Simulation summary

orthorhombic Bi₄Ti₃O₁₂ (space group #41) / r²SCAN with independent particles and HSE06's gap / Vd 22.2 / polarization-dependent absorption edge shift 0.14 eV / IPA optical dielectric constant 5.67 / theoretical maximum solar cell efficiency for a film 500 nm thick 0.0 % / optical absorption coefficient α at 589 nm 0.00 per μm
Ca₅Al₂Sb₆ (space group #55) / r²SCAN+rVV10 / lattice thermal conductivity along the a axis at 300 K from the Boltzmann transport equation with r2SCAN 1.53 W/(m K) / r2SCAN lattice thermal conductivity κL in the b direction at 300 K from the phonon Boltzmann equation 1.48 W/(m K) / phonon thermal conductivity along the c axis at 300 K from r2SCAN Boltzmann transport calculations 2.80 W/(m K) / MFP below which phonons contribute 50% of κ_lat at 300 K (r²SCAN, BTE) 23.9 nm / κL (avg., isotopically pure, 300 K, r2SCAN-BTE) 1.96 W/(m K) / four-phonon (4ph) share of scattering among the phonons responsible for heat transport at 300 K from the Peierls–Boltzmann equation in r2SCAN 7.2 % [expt.: thermal conductivity = 1.5 W/(m K) (polycrystal, 305 K, less the electrons' part)]
Y2Ir3Al (space group R-3m) / r²SCAN, intrinsic part, bands filled at 300 K / r²SCAN intrinsic SHC for a spin current polarized along its flow direction 293 ħ/e S/cm / spin-Hall conductivity (SHC) at the r²SCAN level 255 ħ/e S/cm
Ti₂Si (space group #140) / fully quasi-harmonic phonons in HSE06 (with r²SCAN's k-mesh correction) / average linear thermal expansion coefficient at 300 K (HSE06, full QHA) 7.6 ppm/K
Y₄P₃Se (space group #139) / r2SCAN meta-GGA / volumetric mass density 4.74 g/cc / energy relative to the most stable decomposition products 9 meV/atom / cohesive energy 5.62 eV atom⁻¹ / DOS at the Fermi level 0.20 per eV per atom
Pr₂Pt₂In (space group #127) / DFT (PBEsol) (remark: 4f moments left out) / magnetic moment per atom 0.00 μB/atom
Sr3AlO4F (space group I4/mcm) / r2SCAN meta-GGA / r2SCAN Boltzmann-transport lattice thermal conductivity κl along the best-conducting direction at 300 K 1.93 W/(m K) / κL (avg., isotopically pure, 300 K, r2SCAN-BTE) 1.88 W/(m K) / four-phonon (4ph) share of scattering among the phonons responsible for heat transport at 300 K from the Peierls–Boltzmann equation in r2SCAN 23.9 % / MFP below which phonons contribute 50% of κ_lat at 300 K (r²SCAN, BTE) 2.5 nm / lattice thermal conductivity along the a axis at 300 K from the Boltzmann transport equation with r2SCAN 1.93 W/(m K) / r2SCAN lattice thermal conductivity κL in the b direction at 300 K from the phonon Boltzmann equation 1.93 W/(m K)
Sc₂Co (space group #140) / r2SCAN meta-GGA / bulk modulus B0 75 GPa
Ca₄Se₃ (space group #166) / r²SCAN, from the Fermi surface / mean plasma energy ħω_p 1.03 eV
LiBiO3 (space group Pccn) / r²SCANh, of the electrons alone, at long wavelengths / n_max − n_min 0.079 / refractive index 2.243
OsAs₄ (space group #12) / r2SCAN meta-GGA / modulus of rigidity (G) 82 GPa / Young's modulus 202 GPa
Hf3ZrO (space group Cm), (001) surface / r2SCAN meta-GGA / E_surf 1.83 J m⁻²
GeNbO₄ (space group #141) / r2SCAN meta-GGA / formation energy per atom -2.15 eV atom⁻¹
LiSi₂N₃ (space group #36), (010) surface plane / r²SCAN+rVV10 / E_surf 2.32 J m⁻²
Co₄Ga₃Ge (space group #146), (21̄1̄3) surface plane / r2SCAN meta-GGA / E_surf 1.63 J m⁻²
PaC (space group Fm-3m) / DFT (PBEsol) / volumetric mass density 12.71 g/cc / energy relative to the most stable decomposition products -30 meV/atom / DOS at the Fermi level 0.81 per eV per atom
Na2SiS3 (space group Cmc21), (010) surface / r²SCAN+rVV10 / E_surf 0.40 J m⁻²
InGeO3 (space group P-31m) / AMSET without the carriers' screening of phonons (r²SCAN's bands fitted to HSE06's, with spin-orbit coupling) / POP share of the total electron scattering rate at 900 K (pure crystal) 97 % / ratio of the maximum n-type power factor along the best axis to the worst-axis power factor at the same carrier concentration (AMSET, 900 K) 1.3 / n-type PF_max at 900 K (AMSET, best axis) 3.2 μW/(cm K²) / σ (AMSET, ne = 10¹⁹ cm⁻³, T = 900 K) 28 S/cm / AMSET carrier mobility at an n-type doping level of 10¹⁹ cm⁻³ and T = 900 K 18 cm² V⁻¹ s⁻¹
Ca₂RuGe₂ (space group #12) / r²SCAN+rVV10 / modulus of rigidity (G) 42 GPa / Young's modulus 105 GPa
InSn₂Te₃ (space group #164) / r2SCAN meta-GGA / vF (rms) 7.10 10⁵ m/s / plasma frequency along the a axis 3.60 eV / plasma frequency along the b axis 3.60 eV / c-axis plasma frequency 4.14 eV
Sc₂Zr₂N₃ (space group #12) / isotropic Eliashberg theory in r²SCAN / isotropic Eliashberg Tc (r2SCAN, SOC-corrected where applicable) 0.0 K
RbGd₂CuSe₄ (space group #63) / r2SCAN meta-GGA / formation energy per atom -1.74 eV atom⁻¹
V₆MnGe (space group #123) / r2SCAN meta-GGA / modulus of rigidity (G) 77 GPa / Young's modulus 197 GPa
Ga₂SbSe₄ (space group #126), temperature: 900, bands: hse06, carriers: holes, doping: 19 / phonons at Γ and the response to a field (r²SCAN+rVV10) / AMSET input static dielectric constant ε0 21.1 / effective polar optical phonon energy 22 meV